DFT results

The (110) surface of TaVC2 in P4/mmm (10.8 Å film) was studied in r2SCAN meta-GGA, where its work function equals 3.81 eV.
Within r2SCAN meta-GGA, AuPt(11$\bar{2}$0) in P$\bar{6}$m2, #187 (8.3 Å slab) is found to have a work function of 5.16 eV.
Within DFT (PBE), titanium monosilicide(1 0 0) in Cmmm, #65 (10.8 Å slab) is found to have a work function of 3.85 eV.
Within DFT-LDA, titanium monoselenide(0 0 1) in Pnma, #62 (12.3 Å slab) is found to have a work function of 4.18 eV.
The (110) surface of fluorite-type CoSi2 in Fm-3m (7.5 Å film) was studied in PW91, where its work function equals 4.99 eV. Experimentally, CoSi2 (Fm-3m) has a work function of 4.77 eV (photoemission in ultrahigh vacuum).
CoGeNiSi(0 1 0) in Pmc2$_1$, #26 (11.6 Å slab) was studied in r2SCAN meta-GGA, where its work function equals 4.37 eV.
Within PBE+D3(BJ), a sheet of PtSTe in P6$_3$mc, #186 (3 ML) (remark: doubtful) is found to have a work function of 4.26 eV.
ThCr2Si2-type As$_2$LaPd$_2$(1 0 0) (6.5 Å slab) was studied in DFT (PBE), where its work function equals 3.89 eV.
Within r2SCAN+rVV10, the point defect Si$_{\mathrm{Sb}}$ (site 2 of 2) in a sheet of GST124 (with 25% silicon) (remark: doubtful) is found to have a work function of 4.74 eV.
L12 FeNi$_3$(1 1 1) in Pm$\bar{3}$m, #221 (6.0 Å slab) was studied in DFT (PBEsol), where its work function equals 5.15 eV.
Within DFT (PBEsol), orthorhombic ruthenium diboride(1 0 0) (10.0 Å slab) is found to have a work function of 5.09 eV.
The (10-10) surface of delta′-NbN in P63/mmc (10.2 Å film) was studied in DFT (PBE), where its work function equals 3.56 eV. Experimentally, NbN (phase not stated) has a work function of 3.92 eV.
Within DFT (PBE), the (10-10) surface of C14 HfAl2 in P63/mmc (4.5 Å film) is found to have a work function of 3.56 eV.
hexagonal tungsten disilicide(11$\bar{2}$0) in P6$_2$22, #180 (5.3 Å slab) was studied in DFT (PBEsol), where its work function equals 4.70 eV. Experimentally, WSi2 (I4/mmm) has a work function of 4.62 eV.
A (110) film of AlCr$_2$ (thickness ≈ 8 Å) was studied in r2SCAN meta-GGA, where its work function equals 4.98 eV.
A sheet of NbS$_4$W in Pmmn, #59 (2 ML) was studied in DFT (PBE), where its work function equals 5.97 eV.